Simulation summary

formula, space group, case, theory, volume per atom [Å^3/atom], expt.
Ba3SrNb2O9, P6_3/mmc, +1% isotropic strain within the (0001) plane, r2SCAN meta-GGA, 16.8, unstrained Ba3SrNb2O9 (P63/mmc): volume 16.33 Å³/atom (diffraction)